First-principles data

Sc3TaTi (Pnma); DFT (r2SCAN); largest local moment 0.82 Bohr magnetons; saturation magnetization 0.00 T; absolute DOS spin polarization at EF 0.00 %; energy by which FM order is favored over the best competing order -20 meV per magnetic atom
N3ScZr2 (P-3m1); DFT-PBEsol; average volume per atom 11.6 Å^3/atom
As3Ga3Si (R3); DFT (r2SCAN); average volume per atom 22.4 Å^3/atom
InNS3Zn3 (R3m); r2SCAN+rVV10; formation energy -0.73 eV atom⁻¹
IrPdIn2 (P4/mmm); r2SCAN+rVV10; average volume per atom 16.9 Å^3/atom
AsBrHgZn (Pna2_1); DFT (r2SCAN); density 5.85 g/cc; decomposition energy (negative if stable) 6 meV/atom; cohesive energy of the solid 2.00 eV atom⁻¹
potassium metavanadate (KVO3) (Pma2); hybrid DFT (HSE06); calculated bandgap 4.71 eV; vs experimental value: KVO3 (Pbcm): band gap = 3.1 eV (powder, 295 K, diffuse reflectance)
tetragonal rutile tin dioxide, (100)-oriented surface; DFT (r2SCAN); surface energy γ 1.46 J/m²
PtSiTi (F-43m), temperature: 300; r2SCAN+rVV10; r2SCAN BTE lattice thermal conductivity along c at 300 K 30.37 W/m-K
CsIn5Te8 (P2); r2SCAN+rVV10; decomposition energy (negative if stable) 21 meV/atom
YZn3 (Pnma); DFT (r2SCAN); formation energy -0.41 eV atom⁻¹; vs experimental value: formation enthalpy = -160 kJ/mol (give or take 0.02, extrapolated from higher temperatures, at 298 K, from the vapour pressure of zinc)
LiO5Pd4 (P4_2/mmc); DFT (r2SCAN); average volume per atom 12.0 Å^3/atom
V2O5 (C2); r2SCAN+rVV10; frequency of the lowest-lying optical mode -141 cm-1; maximum phonon frequency ω_max at Γ (with NAC) 1053 cm-1
Ga4N4OZn (Cmc2_1), temperature: 300; DFT (r2SCAN); 4ph scattering rate Γ_4ph normalised by the total rate for heat-carrying modes at 300 K (BTE with r2SCAN force constants) 7.1 %; r2SCAN BTE mean free path Λ50 at 50% thermal conductivity accumulation at 300 K 186.6 nm
GeLiMg2NO3 (Pmn2_1); hybrid DFT (HSE06); calculated direct band gap 4.32 eV; density 3.38 g/cc; decomposition energy (negative if stable) 135 meV/atom
Au2InTm2 (P4/mbm); DFT (r2SCAN); formation energy -0.93 eV atom⁻¹
CsCu4S3 (P4/mmm); phonons alone in r2SCAN, at 300 K; r2SCAN electron mean free path at 300 K 3.1 nm
O3SbV (Pnma); r2SCAN+U (remark: without LO-TO splitting); highest-frequency Γ mode without LO–TO splitting 596 cm-1
GeSeSnTe (Pmn2_1); r2SCAN+rVV10; formation energy -0.23 eV atom⁻¹
Cd2Sn2SbP3 (C2); phonons at Γ and the response to a field (r2SCAN+rVV10); AMSET input static dielectric constant ε0 15.1; ħω_po 33 meV
ScInMoO6 (Pbcn); DFT (r2SCAN); calculated direct band gap 2.48 eV
HfSe4Sn2 (Pbam), (110)-oriented surface; r2SCAN+rVV10; E_vac − E_VBM 4.76 eV
indium(III) bromide (InBr3) (P-3); DFT (r2SCAN); net magnetization 0.00 μB per atom
C4CaW4 (I4/m), spin-orbit: if heavy; the Boltzmann equation for a metal (r2SCAN, scaled by Ziman's formula, with PBEsol's spin-orbit correction); r2SCAN Ziman electron-phonon resistivity at 77 K, SOC-corrected where applicable 24.79 μΩ cm
sodium hexafluoroaluminate (Na3AlF6) (R3), (10-11)-oriented surface; DFT (r2SCAN) (remark: perhaps lowered by a distortion); surface energy γ 0.59 J/m²
CuNb2HS4 (Pmma); r2SCAN with independent particles and HSE06's gap, at long wavelengths; zero-frequency birefringence at the independent-particle level 0.372; index of refraction n(λ → ∞) at the independent-particle level 3.54
B2F7NO (P1); r2SCAN+rVV10; average volume per atom 11.5 Å^3/atom
Al3GaZn3 (R-3), spin-orbit: if heavy; anisotropic Eliashberg theory in r2SCAN; anisotropic Eliashberg Tc (r2SCAN, with any spin-orbit correction) 2.2 K
BeN2Zr (P3m1); DD-RSH-CAM with spin-orbit coupling; calculated bandgap 3.13 eV
Mg2MnCu3Sb2As (Imm2); DFT (r2SCAN); formation energy -0.27 eV atom⁻¹
Os3Sc2W (P6_3/mmc), (11-23)-oriented surface; DFT (LDA); surface energy γ 2.87 J/m²
Sr3Ag8TiNb3O13 (P4/n); r2SCAN+rVV10, from the optical spectrum; ħω_p (Drude) 3.26 eV